Simulation summary

| Formula | Symmetry | Case | Theory | Atomic volume [A^3/atom] | measured |
|---|---|---|---|---|---|
| orthorhombic Cu3Eu2Si5 | Ibam | - | PBE+U | 17.3 | - |
| cubic diamond (carbon) | - | pressure: 12 GPa | r2SCAN | 5.5 | C (Fd-3m) at ambient pressure: volume 5.67 Å³/atom (313 K, diffraction) |
| NaW7 | P-4m2 | -1.5% biaxial strain in the (110) plane | PET-OMAD-S (machine-learned potential) | 15.8 | - |
| Ti2SiGeO8 | Imm2 | - | r2SCAN | 9.5 | - |